DFT results

Q: What does GGA-PBEsol give for the lithium cobalt chloride Li2CoCl4 (space group Cmmm) ([100] axis strained uniaxially by +1.6%)?
A: The maximum local spin moment is 2.475 μ_B, the E(ε) − E(0) is 0.411 meV atom⁻¹ and the uniaxial stress (+ tensile, − compressive) is 0.547 GPa.
Experiment gives unstrained Li2CoCl4 (Cmmm) an ordered moment of 2.1 μB (for Co, 1.5 K, zero-field neutron powder diffraction).